| Formula | Space group | Case | experiment | Method | Remark | Result |
|---|---|---|---|---|---|---|
| Pd<sub>3</sub>AsSe | C2/m | (001) face, d<sub>slab</sub> = 19.2 Å | - | PET-OMAD-S (machine-learned potential) | - | specific surface energy 0.47 J/m^2 |
| Ti<sub>3</sub>RhIr<sub>8</sub> | P2/m | - | - | DFT-r2SCAN | - | theoretical E<sub>g</sub> 0.00 eV |
| GaAl5As3Sb3 | P3m1 | Si substituting for As (next to 3 Al and 1 Ga), 1 in 12 | - | DFT-HSE06 | - | theoretical largest eigenvalue gap in the neighborhood of the Fermi level 0.950 eV; theoretical gap between the highest occupied and lowest unoccupied levels 0.000 eV |
| NiTi | P2<sub>1</sub>/m | - | NiTi (CsCl type, Pm-3m): formation enthalpy = -15.9 kcal/mol, or -0.345 eV/atom (298 K) | DFT-r2SCAN | - | formation enthalpy -0.41 eV/atom |
| SiSn | Pmna | Ga-on-Sn substitution, substituted fraction x = 1/16 | - | DFT-PBEsol | - | substitution energy E<sub>sub</sub> -0.35 eV |
| ZrRhAs | P31m | neutral As-on-Rh antisite, 27-atom cell | - | DFT-HSE06 | doubtful: the average over energy may be far from the value at the Fermi level itself, and can even change the other way | DOS within ~0.4 eV of E<sub>F</sub> 0.361 states/eV per atom |
| Fe<sub>7</sub>Pt<sub>6</sub>Pd | P4/mmm | - | - | MACE-MPA-0 (machine-learned potential) | - | bulk modulus B 199 GPa |
| BaYAgSe<sub>3</sub> | Cmcm | - | volume = 26.36 Å³/atom (diffraction) | DFT-HSE06 | - | atomic volume 27.2 Å3/atom |
| CsLaTe2 | R3m | - | - | DFT-PBEsol | - | theoretical E<sub>g</sub> 1.64 eV |
| double perovskite Ba<sub>2</sub>UZnO<sub>6</sub> | - | Sr-on-Ba substitution, substituted fraction x = 1/8 | - | DFT-PBEsol | - | substitution energy E<sub>sub</sub> 0.31 eV |
| Pb<sub>4</sub>SnSe<sub>5</sub> | Immm | - | - | AM05 | - | theoretical min. direct gap 0.185 eV |
| InGa<sub>2</sub>AlO<sub>6</sub> | C2/c | (110) face, d<sub>slab</sub> = 13.0 Å | - | sX-LDA | - | VBM depth below vacuum 8.03 eV |
| Nb<sub>4</sub>NiInC<sub>2</sub> | P-6m2 | - | - | DFT-r2SCAN | - | formation enthalpy -0.46 eV/atom |
| TiBi2 | Fddd | (100) surface, 5.7 Å film | - | r²SCAN+SOC | - | work function φ 4.27 eV |
| HfWO<sub>4</sub> | - | thin film exposing the (100) face, approximately 10 Å in thickness, {110}-oriented in the parent tetragonal frame, sulfur in place of the outermost oxygen | - | MGGAC | - | DOS within ~0.2 eV of E<sub>F</sub> 0.464 states/eV per atom |
| Sc<sub>3</sub>Ru<sub>3</sub>Ge<sub>2</sub>Si | P-62m | (10-10) face, d<sub>slab</sub> = 17.9 Å | - | WC | - | DOS within ~0.2 eV of E<sub>F</sub> 0.436 states/eV per atom |